Computed values

DFT (r2SCAN) predicts that a substitutionally disordered alloy of SnO1.738S0.262 (P42/mnm) has a volume per atom of 13.3 Å³ per atom. DFT (r2SCAN) predicts that Zr2Ni12P7 (P-6) has a volume per atom of 11.8 Å³ per atom. Measurements on it find a volume of 11.93 Å³/atom (diffraction). r2SCAN+rVV10 gives a substitutionally disordered alloy of Ge0.867Mg0.133Te (R3m) a volume per atom of 27.0 Å³ per atom. DFT (r2SCAN) gives filled skutterudite Fe4EuP12 a volume per atom of 13.9 Å³ per atom. r2SCAN+rVV10 gives mercury(II) iodide nitrate (Pnma) a volume per atom of 19.9 Å³ per atom. DFT (r2SCAN) predicts that triclinic CuWO4 (P-1) has a volume per atom of 11.1 Å³ per atom. When it is measured, the volume is 11.02 Å³/atom (diffraction). DFT (r2SCAN) predicts that a random alloy of IrRhP (Fm-3m) has a volume per atom of 14.1 Å³ per atom. r2SCAN+U gives BaCrF5 (P212121) a volume per atom of 14.0 Å³ per atom. r2SCAN+rVV10 predicts that PmPr2Cs3S6 (C2/m) has a volume per atom of 31.1 Å³ per atom. DFT (r2SCAN) predicts that lithium triniobate (P21/c) has a volume per atom of 11.5 Å³ per atom. In the lab, it shows a volume of 11.39 Å³/atom (diffraction). DFT (r2SCAN) predicts that a substitutionally disordered alloy of Mg0.5Ca0.5CN2 (R-3m) has a volume per atom of 12.6 Å³ per atom. DFT (r2SCAN) gives Fe2Cu2Sr3O5S2 (I4/mmm) a volume per atom of 14.4 Å³ per atom. DFT (r2SCAN) gives a substitutionally disordered alloy of RhIn0.5Ga0.5 (Pm-3m) (remark: The cell didn't keep the structure that is given, since it was strained by 4%, so its values are those of a distorted form) a volume per atom of 15.1 Å³ per atom. DFT (r2SCAN) gives a substitutionally disordered alloy of Gd0.25Er0.75VO4 (I41/amd) a volume per atom of 13.1 Å³ per atom. r2SCAN+rVV10 gives a substitutionally disordered alloy of Hf0.952W0.048Se2 (P-3m1) a volume per atom of 25.0 Å³ per atom. DFT (r2SCAN) predicts that monoclinic copper germanium sulphide has a volume per atom of 18.3 Å³ per atom.